Formula, Space group, System, Theory, Remark, Result, measured
Ga2O3, Pbcn, -, PET-OMat-S+D3(BJ) (machine-learned potential), -, volume per atom 10 Å^3/atom, "Ga2O3 (C2/m): volume = 10.44 Å³/atom (273 K, diffraction)"
monoclinic SrBaH3Br, "C2/m, no. 12", -, r2SCAN, doubtful, conduction-band effective mass 0.54 mₑ, -
triclinic Mg4Si3GeN8, "P1, no. 1", -, PET-OMAD-S+D3(BJ) (machine-learned potential), -, volume per atom 11 Å^3/atom, -
rhombohedral ZnErAsO, "R-3m, no. 166", -, r2SCAN, doubtful: it includes the strain energy of another functional's geometry, formation energy -2.2 eV atom⁻¹, -
Ti3W5, C2, -, PBEsol, without LO-TO splitting, ω_max(Γ) 283 1/cm, -
monoclinic SnSi6C, "Pm, no. 6", -2.25% biaxial (100) strain at constant perpendicular cell length, r2SCAN, doubtful, lowest q = 0 optical phonon frequency ν_opt (minus sign if imaginary) -52.53 1/cm, -
hexagonal NbWS2Se2, "P-6m2, no. 187", -, SCAN, doubtful: it includes the strain energy of another functional's geometry, formation energy -0.8 eV atom⁻¹, -
orthorhombic Cu5Au2Ag, "Cmmm, no. 65", -, HISS, -, volume per atom 14 Å^3/atom, -